Calculated properties

r2SCAN+rVV10 run on GaAl4Sb5 [R3m] finished: calculated density = 4.50 g/cm³, energy above the lowest-energy combination of other phases = 1 meV atom⁻¹, E_coh = 3.43 eV per atom
r2SCAN+rVV10 run on Cu2BaO2 [I4_1/amd] finished: ΔE_f = -1.52 eV per atom
r²SCAN run on TiZnN2 [I-42d] finished: total magnetic moment per atom = 0.00 μ_B/atom
r²SCAN run on ZnGa3ON3 [P1], (1-20) surface finished: surface formation energy = 1.54 J m-2
r2SCAN+rVV10 run on CdHgTe2 [R3m], O_i finished: single-atom oxygen binding energy in the host = 0.30 eV, relaxation volume of one O interstitial = 7.6 Å^3, change in total magnetic moment of the cell on adding one O atom = 0.00 Bohr magnetons
HSE06 run on Be2MgSe3 [Cc] finished: calculated bandgap = 3.54 eV
r2SCAN+rVV10 run on In3Rh3Mg [R-3m] finished: total magnetic moment per atom = 0.07 μ_B/atom
r2SCAN, from the Fermi surface run on Al4FeMn [P4/mmm] finished: average plasma frequency ω_p = 2.56 eV
r2SCAN+rVV10 run on (311) pyrite-type MgF2 surface finished: surface formation energy = 1.01 J m-2
r²SCAN run on L12 Pt3Sc [Pm-3m] finished: ΔE_f = -1.12 eV per atom [measured: formation enthalpy -380 kJ/mol, or -0.98 eV/atom]
r²SCAN run on Li3BN2 [P4_2/mnm] finished: calculated density = 1.77 g/cm³, energy above the lowest-energy combination of other phases = -208 meV atom⁻¹, E_coh = 4.37 eV per atom [measured: Li3BN2 (α, tetragonal, P42212): density 1.75 g/cm³ (experimental density)]
DD-RSH-CAM with spin-orbit coupling run on Na4AlHfSi2O12P [Cc] finished: calculated E_g^dir − E_g (DD-RSH-CAM) = 0.00 eV
r²SCAN run on (10-10) Pb3InZr5 surface [P6_3/mcm] finished: vacuum work function = 4.20 eV
G0W0@r2SCAN run on Be2GeSiN4 [I-4], start: r²SCAN finished: G0W0-corrected r2SCAN minimum direct band gap = 5.52 eV, minimum direct gap minus fundamental gap from G0W0 on top of r2SCAN = 0.11 eV
r²SCAN run on (211) B2 CdAg surface (remark: perhaps lowered by a distortion) finished: surface formation energy = 0.84 J m-2
r2SCAN+rVV10 run on ZnHg2TeS2 [Cmc2_1] finished: ΔE_f = -0.37 eV per atom
r²SCAN run on V [Im-3m] finished: calculated density = 6.38 g/cm³, energy above the lowest-energy combination of other phases = 0 meV atom⁻¹, E_coh = 4.67 eV per atom, density of states at the Fermi energy = 1.67 per eV per atom [measured: density 6100 kg/m³ (at STP), cohesive energy 5.3 eV per atom (sublimation energy)]
r²SCAN run on (001) MnNdSi surface [P4/nmm] finished: vacuum work function = 2.60 eV
r²SCAN run on Sn8Al15CuO32 [P1] finished: bulk modulus K = 69 GPa
r²SCAN run on GaMg16Ra2 [R3m] finished: calculated density = 2.98 g/cm³, energy above the lowest-energy combination of other phases = 32 meV atom⁻¹, E_coh = 1.79 eV per atom, density of states at the Fermi energy = 0.47 per eV per atom
r²SCAN run on Li2C2O4 [P2_1/c] finished: shear elastic modulus = 23 GPa, modulus of elasticity in tension = 54 GPa
r2SCAN+rVV10 run on HfPdTe2 [Pmna] finished: volume per atom = 26.3 Å3/atom
r2SCAN+rVV10 run on WTaS4 [Pm] finished: sliding energy barrier = 1.88 meV/Å², energy barrier for interlayer sliding at the more resistant gap if two exist = 1.88 meV/Å²
r2SCAN+D4 run on LiC12 [P6/mmm] finished: shear elastic modulus = 116 GPa, modulus of elasticity in tension = 280 GPa